Computed values

Experimentally, undoped GaAs (zincblende, F-43m) has a band gap of 1.43 eV. PBE0@PBE gives substitutional Bi on the As site in WZ GaAs (biaxial ε$_∥$ = -1.2% on (0001), doping level 1/36) a calculated width of the largest electronic gap close to E$_F$ of 1.673 eV and a calculated HOMO-LUMO energy gap ΔE$_{HL}$ of 1.673 eV. In the lab, undoped Si3N4 (P31c) shows an optical gap of 5.6 eV (powder, diffuse reflectance edge). HSE06 predicts that a neutral missing N atom (site 4 of 4) in α-Si$_3$N$_4$ (space group P31c) (28-site supercell) has a calculated width of the largest electronic gap close to E$_F$ of 3.459 eV, a calculated HOMO-LUMO energy gap ΔE$_{HL}$ of 0.000 eV, a total magnetic moment per cell of 1 μB and a highest spin magnetic moment among all atomic sites of 0.116 μB. r2SCAN+D4 gives neutral interstitial Cl in Ag$_6$MgCl$_8$ (space group Fm$\bar{3}$m) (30-site supercell) a calculated width of the largest electronic gap close to E$_F$ of 2.028 eV and a calculated HOMO-LUMO energy gap ΔE$_{HL}$ of 0.000 eV. PBE gives substitutional As on the S site in CuLi$_5$O$_2$S (space group P4/mmm) (1/4 substitution) a calculated width of the largest electronic gap close to E$_F$ of 1.771 eV and a calculated HOMO-LUMO energy gap ΔE$_{HL}$ of 0.000 eV. PBEsol gives InAlO$_3$ (space group R3c) a calculated width of the largest electronic gap close to E$_F$ of 2.395 eV and a calculated HOMO-LUMO energy gap ΔE$_{HL}$ of 2.395 eV. When TaBiBa2O6 (R-3) is measured, the band gap is 3.2 eV (film, 40 nm, optical absorption). HSE06@PBE predicts that neutral interstitial O in TaBiBa$_2$O$_6$ (space group Pm) (30-site supercell) (remark: doubtful) has a calculated width of the largest electronic gap close to E$_F$ of 1.734 eV. PBE predicts that a neutral Bi vacancy in Bi2Al4O9 (space group Pbam) (30-atom cell) has a calculated width of the largest electronic gap close to E$_F$ of 3.066 eV and a calculated HOMO-LUMO energy gap ΔE$_{HL}$ of 0.000 eV. SCAN gives GeSiO4 (space group C2221) a calculated width of the largest electronic gap close to E$_F$ of 4.817 eV and a calculated HOMO-LUMO energy gap ΔE$_{HL}$ of 4.817 eV. PBEsol gives substitutional Fe on the Mo site in a sheet of MoS$_2$ (1/12 substitution) a calculated width of the largest electronic gap close to E$_F$ of 0.671 eV and a calculated HOMO-LUMO energy gap ΔE$_{HL}$ of 0.000 eV. r2SCAN+rVV10 predicts that substitutional Ag on the Zn site in stannite GaZn$_2$CuS$_4$ (1/8 substitution) has a calculated width of the largest electronic gap close to E$_F$ of 1.746 eV and a calculated HOMO-LUMO energy gap ΔE$_{HL}$ of 0.000 eV. HSEsol predicts that substitutional Si on the N site (next to 4 Sc and 2 Y) in Sc$_3$Y$_2$N$_5$ (space group Immm) (1/15 substitution) (remark: doubtful: the moment doesn't fit the electron count, so bands are partly filled on this k-mesh) has a calculated width of the largest electronic gap close to E$_F$ of 0.253 eV, a calculated HOMO-LUMO energy gap ΔE$_{HL}$ of 0.000 eV, a total magnetic moment per cell of 1.494 μB and a highest spin magnetic moment among all atomic sites of 0.256 μB. r2SCAN0 predicts that substitutional Sb on the Ti site (site 2 of 2) in TiSiO$_4$ (space group P2) (1/6 substitution) (remark: doubtful) has a calculated width of the largest electronic gap close to E$_F$ of 3.009 eV. PBE+D4 gives neutral H in an interstitial position in ordered CdS$_{0.5}$Te$_{0.5}$ (space group P3m1) (36-site supercell) a calculated width of the largest electronic gap close to E$_F$ of 0.294 eV and a calculated HOMO-LUMO energy gap ΔE$_{HL}$ of 0.000 eV. HSE06 gives InScYN$_3$ (space group P3m1) a calculated width of the largest electronic gap close to E$_F$ of 2.015 eV and a calculated HOMO-LUMO energy gap ΔE$_{HL}$ of 2.015 eV. HSEsol predicts that a nanosheet of GeP has a calculated width of the largest electronic gap close to E$_F$ of 2.311 eV and a calculated HOMO-LUMO energy gap ΔE$_{HL}$ of 2.311 eV. Measurements on undoped Si (diamond structure, Fd-3m) find a band gap of 1.1 eV (0 K). AM05 gives Ga substituting for Si in diamond cubic Si (space group Fd-3m) (1 in 32) a calculated width of the largest electronic gap close to E$_F$ of 0.424 eV and a calculated HOMO-LUMO energy gap ΔE$_{HL}$ of 0.000 eV.